Simulation summary

With PBE+D3(BJ), we obtain for orthorhombic Cl8SbTa in Cmmm (at 2 GPa) a computed bandgap of 1.0 eV.
Calculations on SnPb4STe4 in R3m with rev-vdW-DF2 yield a volume of 32 Å³/atom.
With RPBE, we obtain for a sheet of InGaS2 (-0.5% biaxial strain in its plane) an E_strained − E_unstrained of 0.346 meV atom⁻¹ and a mean in-plane stress (σxx + σyy)/2 (negative in compression) of -0.369 N/m.
With mBJ, we obtain for hexagonal C2SiTi in P63mc (-1.5% biaxial strain in the (0001) plane) a computed bandgap of 1.7 eV.
Calculations on rhombohedral Al3GaS6 in R3 (+1.6% biaxial strain in the (0001) plane, other dimensions held) with DFT-PBE yield an avg. NN distance rNN of 2.425 Å, a smallest first-neighbour distance of sulfur of 2.416 Å and a maximum distance from S to its first-shell neighbors of 2.603 Å.
Calculations on tetragonal LuNbO8Si2 in I-4m2 with DFT-PBE (remark: doubtful) yield an average electron effective mass of 2.16 m_e.
Calculations on trigonal In4S3Se in P3m1 with GW (G0W0 from PBE) yield a computed bandgap of 1.3 eV.
With DFT-PBE, we obtain for rhombohedral CaMg in R-3m (C2/m order) a near-Fermi-level density of states (DOS, window half-width ≈ 0.4 eV) of 0.949 states/eV per atom and an energy difference ΔE with respect to the R-3m ordered configuration of 0.009 meV atom⁻¹.
With PET-MAD-S 1.6 (machine-learned potential), we obtain for Ti8Si5Ge3 in P2/m (+3% biaxial strain in the (001) plane) an E_strained − E_unstrained of 12.06 meV atom⁻¹ and a mean biaxial stress (tension positive) of 4.158 GPa.
With DFT-r2SCAN, we obtain for trigonal CoNiRu2 in P3m1 a near-Fermi-level density of states (DOS, window half-width ≈ 0.2 eV) of 0.987 states/eV per atom, a spin polarization P close to the Fermi level of -23.38 % and a largest local magnetic moment (spin contribution) of 1.891 μB.
Calculations on KSrVO3 in Cmce with PBE+U yield a lattice constant a of 5.818 Å, a b-axis lattice constant of 11.41 Å and a c of 12.47 Å.
Calculations on rock-salt CTa in Fm-3m with DFT-PBE yield a near-Fermi-level density of states (DOS, window half-width ≈ 0.2 eV) of 0.322 states/eV per atom and a mean Fermi speed of 9.456 10⁵ m/s.
Calculations on orthorhombic Fe2MnNi8Pd in Pmmm with MACE-MPA-0 (machine-learned potential) yield a bulk modulus of 193 GPa.
Calculations on trigonal Mo2S3Se5W2 in P3m1 (at 6 GPa) with GFN1-xTB (tight binding) yield a volume of 17 Å³/atom.
Calculations on monoclinic Na2NiO4Ti in P2/m (+1.5% biaxial strain in the (100) plane) with PBEsol+U yield a largest local magnetic moment (spin contribution) of 1.743 μB.
Calculations on orthorhombic FeS4Sb2 in Pnma (at 3 GPa) with HSEsol (remark: doubtful) yield a computed smallest valence-to-conduction band gap at the same k-point of 1.784 eV.
Calculations on hexagonal AsCrNi in P-62m (+6.75% shear strain between [11-20] and [1-100]) with DFT-PBEsol yield a computed bandgap of 0.0 eV.
Calculations on rhombohedral P2PbSi in R3m (+1.6% biaxial strain in the (0001) plane, other dimensions held) with PBE+D3(BJ) yield an E_strained − E_unstrained of 5.018 meV atom⁻¹ and a mean biaxial stress (tension positive) of 1.906 GPa.
Calculations on monoclinic CrMo2Sc in P2/m with DFT-PBEsol yield a volume of 15 Å³/atom.
Calculations on tetragonal Mn3Sn in I4/mmm (+1.2% biaxial strain in the (001) plane) with DFT-PBEsol yield a volume of 14 Å³/atom. When unstrained Mn3Sn (P63/mmc) is measured, the volume is 15.77 Å³/atom (diffraction).
Calculations on trigonal CGePbSn in P3m1 with MACE-MPA-0 (machine-learned potential) yield a c44 of 6.22 GPa, a polycrystalline Poisson's ratio ν (Hill average) of 0.401, a polycrystalline longitudinal sound velocity of 3.252 km/s, a polycrystalline transverse sound velocity of 1.320 km/s and a Debye characteristic temperature from elastic data of 156.7 K.
With DFT-PBEsol, we obtain for a sheet of InSbTe3 a lowest ω_opt(Γ) (< 0 if imaginary) of 21.45 cm-1.
With DFT-PBEsol, we obtain for a sheet of WTe2 a computed smallest valence-to-conduction band gap at the same k-point of 1.225 eV.
Calculations on hexagonal B2Ta in P63/mmc with SevenNet-0 (machine-learned potential) (remark: without LO-TO splitting) yield a maximum zone-center phonon frequency (no LO-TO splitting) of 826 cm-1.